At the PET-OMat-S (machine-learned potential) level, Cd1 S1 Se1 Zn1 [R3m] shows a mean atomic volume of 24.9 A^3/atom.
At the PBE level, Sn3Si5 [Cm] shows a theoretical band-gap energy of 0.00 eV.
According to HSE03, Hf1 O8 Si1 Ti1 Zr1 [I4̄m2] (+2% biaxial strain in the (110) plane, other dimensions held) has a theoretical minimum direct band gap of 4.876 eV.
According to r2SCAN, wurtzite gallium antimonide [P6₃mc] (+0.5% biaxial strain in the (0001) plane) has a lowest zone-centre optic mode frequency (negative when imaginary) of 42.46 cm^-1.
According to PBE+U, LiVPO5 [Aem2] has a total magnetic moment per atom of 0.12 Bohr magnetons per atom.
According to PBE, As1 Ga3 P2 [P3m1] (on the lattice of In3P2As) (remark: doubtful) has an elastic modulus C44 of 28.47 GPa, a Poisson's ratio νH in the Hill approximation of -0.022, a longitudinal sound speed in the polycrystalline material of 4.045 km s⁻¹, a polycrystalline transverse sound velocity of 2.891 km s⁻¹ and a Debye temperature from elastic constants of 308.8 K.
According to PBEsol, ordered Sn₀.₃Ge₀.₄Si₀.₃ [Cm] (-3% biaxial strain in the (001) plane) has a mean atomic volume of 24.1 A^3/atom.
At the PBEsol level, Al8 Mo1 Ti3 [Amm2] shows a mean atomic volume of 15.4 A^3/atom.
According to PBE, A15 trivanadium silicide (+1% biaxial strain in the (001) plane) has a density of electronic states g(E) within roughly 0.2 eV on either side of the Fermi level of 1.473 states/eV per atom, an elastic strain energy of 1.068 meV/atom and a mean in-plane normal stress in the tension-positive convention of 2.459 GPa.
At the HSE06@PBE level, monoclinic tungsten trioxide [P2₁/c] (-0.8% uniaxial strain along [001]) (remark: doubtful: the cells may differ in a second way, such as a distortion that only some of them made, so their differences needn't come from the stated change) shows a theoretical band-gap energy of 2.96 eV. Measurements on unstrained WO3 (P21/c) find a band gap of 2.7 eV (indirect).
According to PET-OMAD-S (machine-learned potential), R8 silicon has a mean atomic volume of 17.6 A^3/atom. When Si (Fd-3m) is measured, the volume is 20.02 Å³/atom (diffraction).
At the HSEsol level, barium aluminum tantalate [Fm3̄m] shows a theoretical minimum direct band gap of 5.115 eV.
According to PET-OMat-S (machine-learned potential), Co1 Cr4 O8 Zn1 [F4̄3m] has a mean atomic volume of 10.9 A^3/atom.
According to PBE, Fe2 Pd1 Pt1 [P4/mmm] has an a-axis lattice constant of 2.719 Å, a lattice parameter c of 7.529 Å, a mass per unit volume of 12.33 g/cm^3 and a mean NN distance of 2.690 Å.
At the SevenNet-0 (machine-learned potential) level, Hf2 Nb1 Sc1 [Pmm2] (-2% biaxial strain in the (001) plane) (remark: doubtful: it relaxed to a cell whose proportions differ from the given one's by over 8%) shows a mean atomic volume of 21.5 A^3/atom.
At the PBE level, Au4 P4 Pb1 Sn1 [Amm2] (at 2 GPa) shows an a-axis lattice constant of 11.27 Å, a b-axis lattice constant of 3.237 Å, a lattice parameter c of 11.45 Å, a mass per unit volume of 9.846 g/cm^3, a mean NN distance of 2.396 Å and a minimum first-shell coordination distance d_min of Sn of 2.856 Å.
At the r2SCAN level, MgVAsO6 [Cm] (at 4.5 GPa) (remark: doubtful) shows a direction-averaged hole mass mh (harmonic mean) of 2.499 m0.
At the r2SCAN level, Na2TaNbO6 [R3] shows an average electron effective mass of 0.62 m0.
According to GW (G₀W₀@PBE), half-Heusler titanium cobalt antimonide [F4̄3m] (-1.2% uniaxial strain along [110]) has a theoretical band-gap energy of 1.38 eV.
According to PBE+D3(BJ), Hf3 Se10 V2 [P3̄m1] has a theoretical band-gap energy of 0.00 eV.
According to MACE-MPA-0+D3(BJ) (machine-learned potential), antiperovskite Ca3SnO [Pm-3m] (+0.75% biaxial strain in the (001) plane) (remark: without LO-TO splitting) has a highest Γ-point phonon frequency of 296 cm^-1.
At the PBE level, magnesium sulfide [P6₃mc] shows a theoretical minimum direct band gap of 3.375 eV.
At the PET-OMat-S (machine-learned potential) level, NaYF4 [R-3m] shows a mean atomic volume of 14.4 A^3/atom.
According to PBE, As1 Br1 Cd2 [P3m1] (+0.5% biaxial strain in the (0001) plane) (remark: without LO-TO splitting) has a highest Γ-point phonon frequency of 200 cm^-1.